{"formula": "Pt2GeSi", "sg": "Pmc21", "case": "+0.75% shear strain between [100] and [001]", "xc": "DFT (PBE)", "calculated VBM–CBM gap [eV]": 0.0}
{"formula": "orthorhombic ZnNaHCl2", "sg": "Pmmm, no. 47", "xc": "GW (G0W0 from PBE)", "calculated VBM–CBM gap [eV]": 4.1}
{"formula": "GeSnS2Se2", "case": "2D form, +2.4% biaxial strain in its plane", "xc": "DFT (PBE)", "lowest zone-center optical phonon frequency (negative if imaginary) [cm^-1]": 75.25}
{"formula": "monoclinic Mn2LiNaTe4", "sg": "Pm, no. 6", "xc": "DFT (PBE)", "formation enthalpy [eV/atom]": -0.3}
{"formula": "WC-type molybdenum mononitride", "measured": "MoN (P63mc): shear modulus 190 GPa (ultrasonic sound velocities)", "xc": "PET-OMAD-S (machine-learned potential)", "G_Hill [GPa]": 123.1, "Young's modulus (Voigt–Reuss–Hill average) [GPa]": 328.2, "elastic stiffness c11 [GPa]": 490.1, "elastic stiffness c12 [GPa]": 193.9, "elastic stiffness c13 [GPa]": 259.3, "elastic stiffness c33 [GPa]": 567.8}
{"formula": "monoclinic ordered Ga0.75Al0.25N", "sg": "Pm, no. 6", "case": "Pm order with 33% unlike pairs", "xc": "DFT (PBEsol)", "theoretical density [g/cm³]": 5.446, "average distance from each atom to its closest neighbor [Å]": 1.921, "cell parameter a [Å]": 5.477, "b [Å]": 3.164, "c [Å]": 10.28, "β (conventional cell) [degrees]": 90.01}
{"formula": "orthorhombic Cu2CsCl3", "sg": "Cmcm, no. 63", "measured": "volume 26.32 Å³/atom (diffraction)", "xc": "PET-MAD-S 1.6 (machine-learned potential)", "remark": "doubtful: it relaxed to a cell whose proportions differ from the given one's by over 8%", "volume [Å3/atom]": 26}
{"formula": "rhombohedral BiSb3S3Te3", "sg": "R3m, no. 160", "case": "-2% uniaxial strain along [100]", "xc": "PBE+D3(BJ)", "strain energy [meV/atom]": 1.915, "uniaxial stress σ (positive in tension) [GPa]": -1.116}